DFT results

Ac2GeF2 in P-3m1; DD-r²SCANH with spin-orbit coupling; calculated band gap E_g: 1.0 eV
tellurium tetrachloride in Fdd2; evGW0; calculated band gap E_g: 4.1 eV
lutetium fluoride in Pm-3m, spin polarization neglected; r2SCAN meta-GGA; calculated band gap E_g: 6.7 eV
ThZrN2I2 in Pmmn; HSE06 hybrid DFT; calculated band gap E_g: 1.7 eV
lithium tetrahydroberyllate in Pmn2_1, spin polarization neglected; r2SCAN meta-GGA; calculated band gap E_g: 5.3 eV
cubic perovskite barium thorate; HSE06 hybrid DFT; calculated band gap E_g: 4.6 eV
Ba2NbO3N in Imm2; r2SCAN meta-GGA; calculated band gap E_g: 2.4 eV
LiCAF (LiCAF); DD-RSH-CAM; calculated band gap E_g: 14.9 eV; vs experiment: band gap = 12.65 eV (single crystal, synchrotron VUV reflection and luminescence excitation spectra)